[PBE] monoclinic CdHgSe2 (C2, monoclinic): crystal density = 7.248 g/cc, average nearest-neighbor distance ⟨dNN⟩ = 2.599 Å, lattice parameter a = 21.09 Å, b-axis length = 4.341 Å, cell parameter along the c axis = 7.528 Å, lattice parameter β (conventional cell) = 110.1 °
[r²SCAN] monoclinic CoPt3Si4 (Pm, monoclinic), (001) in-plane biaxial strain of +1%: lattice parameter a = 5.457 Å, b-axis length = 3.565 Å, cell parameter along the c axis = 5.875 Å, crystal density = 10.99 g/cc, average nearest-neighbor distance ⟨dNN⟩ = 2.357 Å, shortest center-to-vertex distance in the Co coordination polyhedron = 2.315 Å
[WC] rock-salt tantalum(IV) carbide: cell volume per atom = 11.0 Å³/atom [experiment: volume 11.04 Å³/atom (diffraction)]
[SevenNet-0 (machine-learned potential)] ScTaO4 (Cmc21), -1.5% uniaxial strain along [010]: energy relative to the unstrained structure = 0.984 meV/atom, σ_uniaxial (tensile > 0) = -1.629 GPa
[PBEsol] tetragonal HfO2 (hafnium(IV) oxide) (P42/nmc, tetragonal), (001) biaxial strain, ε∥ = -3%, ε⊥ = 0 (remark: without LO-TO splitting): maximum zone-center phonon frequency (no LO-TO splitting) = 738 cm-1 [experiment: unstrained HfO2 (monoclinic, P21/c): highest zone-centre phonon 774 cm⁻¹ (highest Raman-active mode, Raman spectroscopy)]
[r²SCAN] rhombohedral Zn2FeO3F (R-3c, rhombohedral): largest single-site spin moment (m_max) = 3.960 μ_B
[PET-OMat-S (machine-learned potential)] orthorhombic Ta2VCN2 (Amm2, orthorhombic): softest optical mode frequency at q = 0 (negative if unstable) = 163.1 cm-1
[MACE-MPA-0 (machine-learned potential)] xenotime YPO4 (I41/amd): cell volume per atom = 12.4 Å³/atom [experiment: volume 11.90 Å³/atom (diffraction)]
[PET-OMat-S (machine-learned potential)] tetragonal Nb2MoO6 (P42/mnm, tetragonal), -1.5% strain applied along the [001] axis (remark: doubtful: it relaxed to a cell whose proportions differ from the given one's by over 8%): energy relative to the unstrained structure = 1.105 meV/atom, σ_uniaxial (tensile > 0) = -2.022 GPa
[PET-OMAD-S (machine-learned potential)] rhombohedral Mg2TiGeO6 (R3, rhombohedral), (0001) biaxial strain, ε∥ = -3%, ε⊥ = 0: energy relative to the unstrained structure = 27.70 meV/atom, half-trace of the in-plane stress tensor (compression negative) = -15.77 GPa
[r²SCAN] tetragonal La3Ti2N3O4 (I-4m2, tetragonal): directionally averaged hole effective mass (harmonic mean) = 0.628 m_0
[PET-OMAD-S (machine-learned potential)] CsCl-type LaZn, (111) in-plane biaxial strain of -1%: cell volume per atom = 24.5 Å³/atom [experiment: unstrained LaZn (Pm-3m): volume 26.37 Å³/atom (diffraction)]